{"compound": "ZrPtNi₄", "space_group": "F-43m", "method": "HSE03", "remark": "without LO-TO splitting", "highest optical phonon frequency at Γ [cm^-1]": 371}
{"compound": "Ru₄Zn₂GaGe", "space_group": "P4/mmm", "method": "r2SCAN+D3(BJ)-ATM", "theoretical energy gap [eV]": 0.00}
{"compound": "LaLuTa₂O₈", "space_group": "C2", "method": "SevenNet-l3i5 (machine-learned potential)", "formation enthalpy [eV per atom]": -3.25}
{"compound": "W₂IrPt", "space_group": "Pmmm", "method": "hybrid DFT (HSE06)", "remark": "doubtful: it includes the strain energy of another functional's geometry", "relative energy E_rel (reference: Pmm2 structure) [meV/atom]": 39.29}
{"compound": "SrHgSi", "space_group": "P6₃/mmc", "system": "uniaxially strained by +0.8% along [0001]", "method": "DFT-PBEsol", "minimum optical phonon frequency ω_min at the Γ point (imaginary modes negative) [cm^-1]": 45.80}
{"compound": "Ga₃PAs₂", "space_group": "I-4m2", "system": "+2.4% (001) biaxial strain, out-of-plane dimension fixed", "method": "WC", "total energy per atom referenced to zero strain [meV/atom]": 12.95, "average of the two in-plane principal stresses (tension taken as positive) [GPa]": 3.698}
{"compound": "Na₄PdPtSe₄", "space_group": "Cm", "method": "DFT (r2SCAN)", "directionally averaged hole effective mass (harmonic mean) [m_0]": 1.145, "frequency of the highest optical mode at Γ in the computed cell [cm^-1]": 235.4, "E_mix (ref. Na₂PtSe₂ and Na₂PdSe₂, both Cmc21) [meV/atom]": 0.034}
{"compound": "Cu₂SnSb", "space_group": "R-3m", "method": "hybrid DFT (HSE06)", "DOS near EF (about ±0.2 eV) [states/eV per atom]": 0.329, "average Fermi velocity [10⁵ m/s]": 12.37}
{"compound": "Zn₃GaAl", "space_group": "P6₃mc", "method": "SG4", "volume [Å³/atom]": 15.2}
{"compound": "BeO", "space_group": "P42/mnm", "system": "at 2.5 GPa", "method": "DFT (r2SCAN)", "remark": "without LO-TO splitting", "highest optical phonon frequency at Γ [cm^-1]": 998, "measured": "BeO (bromellite, P63mc) at ambient pressure: highest zone-centre phonon = 1097 cm⁻¹ (Raman)"}
{"compound": "BiSI (bismuth sulfide iodide)", "space_group": "P3m1", "method": "r2SCAN+D3(BJ)", "unit cell dimension a [Å]": 4.144, "c-axis length [Å]": 6.619, "volumetric mass density [g/cm^3]": 6.207, "mean nearest-neighbour distance [Å]": 2.903, "average nearest-neighbor distance around I (CN = 3) [Å]": 3.225, "measured": "BiSI (paraelectric phase I, Pnma): density = 6.75 g/cm³ (X-ray density)"}
{"compound": "LaAg₂Al", "space_group": "Fm-3m", "method": "optB88-vdW", "volume [Å³/atom]": 22.4}
{"compound": "K₂TiF₆ (potassium hexafluorotitanate(IV))", "space_group": "Fm-3m", "method": "DFT (r2SCAN)", "strong-absorption onset (α = 10 μm⁻¹) [eV]": 5.797, "589 nm reflectivity [%]": 4.654, "real refractive index (589 nm)": 1.550, "Im(ñ) at 589 nm": 0.000, "real refractive index (193 nm)": 1.801, "Im(ñ) at 193 nm": 1.383, "measured": "K2TiF6 (P-3m1): refractive index = 1.475 (at 589 nm)"}
{"compound": "ZnCo₂Ga", "space_group": "Fm-3m", "method": "MACE-MPA-0 (machine-learned potential)", "volume [Å³/atom]": 12.0}
{"compound": "Mo3WSe12", "space_group": "R-3", "method": "GAM", "E_mix (ref. WSe₃ and MoSe₃, both Im-3) [meV/atom]": 0.721}
{"compound": "ZrNi₃Si₂", "space_group": "P6/mmm", "method": "hybrid DFT (HSE06)", "remark": "doubtful", "compression modulus [GPa]": 192}
{"compound": "Mg₃HfZrTiN₆", "space_group": "C2", "method": "hybrid DFT (HSE06)", "theoretical energy gap [eV]": 1.78}
{"compound": "CaF2", "space_group": "Pnma", "method": "PET-OMAD-S (machine-learned potential)", "θD from the mean sound velocity [K]": 433.0, "measured": "CaF2 (Fm-3m): Debye temperature = 474 K (representative value)"}
{"compound": "β-gallium(II) sulfide", "system": "under +2.4% shear between [1-100] and [0001]", "method": "HSE06+D3", "remark": "without LO-TO splitting", "highest optical phonon frequency at Γ [cm^-1]": 369, "measured": "unstrained GaS (hexagonal layered, P63/mmc): highest zone-centre phonon = 360 cm⁻¹ (300 K, Raman spectroscopy)"}
{"compound": "LiNbO3-type zinc metagermanate", "space_group": "R3c", "method": "rigid-ion Morse (force field)", "frequency of the highest optical mode at Γ in the computed cell [cm^-1]": 891.3}
{"compound": "SrPdO₃", "space_group": "P6₃mc", "method": "MS1", "volume [Å³/atom]": 14.3}
{"compound": "AsSeCl", "space_group": "P3m1", "system": "(0001) plane strained biaxially by +1.5%", "method": "HSE06+D3", "theoretical minimum direct energy gap [eV]": 1.808, "total energy per atom referenced to zero strain [meV/atom]": 3.511, "average of the two in-plane principal stresses (tension taken as positive) [GPa]": 1.533}
{"compound": "Al3NP2", "space_group": "P63mc", "method": "DFT (r2SCAN)", "directionally averaged hole effective mass (harmonic mean) [m_0]": 0.454}
{"compound": "orthorhombic Sb2Se3", "space_group": "Pnma", "system": "-1% biaxial strain in the (010) plane", "method": "evGW0@r2SCAN", "theoretical minimum direct energy gap [eV]": 1.390, "measured": "unstrained Sb2Se3 (orthorhombic, Pnma): smallest direct gap = 1.17 eV (298 K)"}
{"compound": "Al3B2As5", "space_group": "Imm2", "system": "+3% biaxial strain in the (100) plane", "method": "DFT-PBEsol", "remark": "without LO-TO splitting", "highest optical phonon frequency at Γ [cm^-1]": 565}
{"compound": "SnZnS₂", "space_group": "R3m", "system": "(0001) plane strained biaxially by +0.75%", "method": "LC-ωPBE", "theoretical energy gap [eV]": 5.81}
{"compound": "K₂Na₂SeTe", "space_group": "P4mm", "method": "PET-OMAD-S (machine-learned potential)", "minimum optical phonon frequency ω_min at the Γ point (imaginary modes negative) [cm^-1]": 67.17, "average lattice thermal conductivity at 300 K [W/(m K)]": 0.944, "lattice thermal conductivity κ⊥ (normal to c) at 300 K [W/(m K)]": 1.053, "c-axis component of the lattice thermal conductivity tensor at 300 K [W/(m K)]": 0.726, "κl,avg (300 K, no isotope scattering) [W/(m K)]": 0.946}
{"compound": "SrMgPdZn", "space_group": "R3m", "method": "DFT-PBEsol", "minimum optical phonon frequency ω_min at the Γ point (imaginary modes negative) [cm^-1]": 76.41, "phonon-induced electrical resistivity parallel to the basal plane at 300 K [uOhm cm]": 11.96, "phonon contribution to the c-axis resistivity at 300 K [uOhm cm]": 28.83, "total EPC strength λ": 0.367, "electron mean free path λ (300 K) [nm]": 9.032}
{"compound": "ZrTiRu2N4", "space_group": "Pmmm", "method": "AM05", "magnetization M [Bohr magnetons per atom]": 0.00}
{"compound": "SnGe₂Si₅", "space_group": "R3m", "method": "hybrid DFT (HSE06)", "remark": "doubtful: it includes the strain energy of another functional's geometry", "formation enthalpy [eV per atom]": 0.09}
{"compound": "GaAl₂N₂P", "space_group": "P3m1", "system": "uniaxially strained by -1.5% along [11-20]", "method": "DFT (r2SCAN)", "remark": "doubtful", "bulk resistivity at room temperature [uOhm cm]": 30.1}
{"compound": "Ag₂In₂SeSTe₂", "space_group": "P1", "method": "DFT (r2SCAN)", "directionally averaged hole effective mass (harmonic mean) [m_0]": 0.189, "frequency of the highest optical mode at Γ in the computed cell [cm^-1]": 289.7, "E_mix (ref. AgInSTe and AgInSeTe, both Cc) [meV/atom]": 0.136}